[r2SCAN] TaNb5P6 (Imm2), (010) surface, 5.0 Å film (remark: doubtful: it includes the strain energy of another functional's geometry): surface energy = 2.81 J/m2
[HSE06] Mg2ZnO3 (P-3m1): calculated widest gap near the Fermi level = 4.926 eV, calculated gap between filled and empty levels = 4.926 eV
[PBEsol+U] TiO (P-6m2), (11-20) surface plane, 5.6 Å thick: density of states within about 0.2 eV of the Fermi level = 0.831 states/eV per atom
[PBE] CoPd (P-6m2), (11-20) surface, 9.3 Å film (remark: doubtful: it includes the strain energy of another functional's geometry): surface energy = 1.93 J/m2
[PW91] MgY2Ge2 (P4/mbm): density of states within about 0.4 eV of the Fermi level = 0.317 states/eV per atom
[PBEsol] TaWMo (Fmm2), (100) surface, 7.9 Å film: work function = 4.17 eV
[PET-OMat-S (machine-learned potential)] PdNiSeTe (P3m1): elastic constant C44 = 13.13 GPa, Poisson's ratio (Hill average) = 0.423, longitudinal speed of sound in a polycrystal = 3.855 km/s, transverse speed of sound in a polycrystal = 1.404 km/s, elastic Debye temperature = 178.8 K
[vdW-DF-cx] Nb2S3Te (Pmn21), neutral vacancy on the Nb sublattice (5-fold site), periodic cell with 24 atoms: density of states within about 0.4 eV of the Fermi level = 0.479 states/eV per atom
[PW91] PdCu3As2 (P-4m2), (001) surface plane, 5.9 Å thick (remark: doubtful: it includes the strain energy of another functional's geometry): surface energy = 0.67 J/m2
[PBEsol] PtCu2 (I4/mmm), (001) surface, 4.9 Å film: calculated band gap = 0.00 eV
[r2SCAN] monoclinic KO3Cl (P21/m): lattice constant a = 4.636 Å, lattice constant b = 5.561 Å, lattice constant c = 6.875 Å, density = 2.413 g/cm³, mean distance to the nearest neighbour = 1.748 Å, β of the conventional cell = 107.9 °; vs measured: a = 4.657, b = 5.591, c = 7.099 Å (single crystal, single-crystal X-ray diffraction, on the paper's own axes), density 2.32 g/cm³ (monoclinic)
[SevenNet-0+D3(BJ) (machine-learned potential)] T2-MgAl2C2 (P-3m1), Sn-on-Al substitution, 1 out of 12: substitution energy = 2.24 eV